[optB88-vdW] HfTaMoC3 [C2/c]: density of states within about 0.4 eV of the Fermi energy = 0.404 states/eV per atom
[rev-vdW-DF2] In2Hg3S6 [P3m1, trigonal]: mean atomic volume = 25.4 Å³ per atom
[GGA-PBE] WZ InP, sheared by +2.25% between the [11-20] and [1-100] axes: computed smallest valence-to-conduction band gap at the same k-point = 0.443 eV [experiment: InP (P63mc): band gap = 1.42 eV (nanostructure, 300 K, photoluminescence)]
[r2SCAN meta-GGA] NbYO4 [P21, monoclinic], -1% (001) biaxial strain: hole conductivity effective mass (directional harmonic mean) = 1.727 m_e, strain energy = 2.771 meV atom⁻¹, mean in-plane normal stress in the tension-positive convention = -3.405 GPa